In3AlP4 [P-43m] by WC => atomic volume 24.0 Å³/atom
MnBi2Se2Te2 [R3m, No. 160], +1% (0001) biaxial strain by DFT (LDA) => total magnetic moment per atom 0.71 μ_B/atom
InGaPAs [P3m1, No. 156], uniaxial [0001] strain of -1% by DFT-PBEsol => atomic volume 23.9 Å³/atom
beta-pyrochlore CsW2O6, +2% (001) biaxial strain by DFT-PBE => N(E) within ~0.4 eV of EF 0.504 states/eV per atom, E(ε) − E(0) 8.593 meV atom⁻¹, average in-plane normal stress (+ tensile, − compressive) 4.486 GPa
wurtzite SiGe [P63mc, No. 186], +3.6% equibiaxial strain in (0001), other strain components zero by DFT (LDA) => lowest q = 0 optical phonon frequency ν_opt (minus sign if imaginary) 74.11 cm-1
InGa4N5 [R3m, No. 160] by DFT-PBE => atomic volume 12.6 Å³/atom
Ti2V2Si3Ge [Pm, No. 6], uniaxial [100] strain of +2.4% by MACE-MPA-0 (machine-learned potential) => atomic volume 14.4 Å³/atom
epsilon-FeSi-type NiSi by BLYP => atomic volume 12.2 Å³/atom [lab value: NiSi (Pnma): volume 12.09 Å³/atom (diffraction)]
PtWSe4 [P2/m] by rev-vdW-DF2 => density 8.919 g cm⁻³, avg. NN distance rNN 2.542 angstrom, lattice constant a 5.552 angstrom, lattice constant b 3.546 angstrom, unit-cell parameter c 6.573 angstrom, conventional unit cell angle β 91.81 °
Sn3GeO8 [C2/m, No. 12], +4.5% (010) biaxial strain by HSE06@PBE => calculated lowest direct bandgap 2.363 eV
Zn2ScAl3O8 [R-3m, No. 166] by DFT-PBE => calculated lowest direct bandgap 3.773 eV
HfTiO4 [C2/m, No. 12] by SevenNet-0+D3(BJ) (machine-learned potential) => atomic volume 13.3 Å³/atom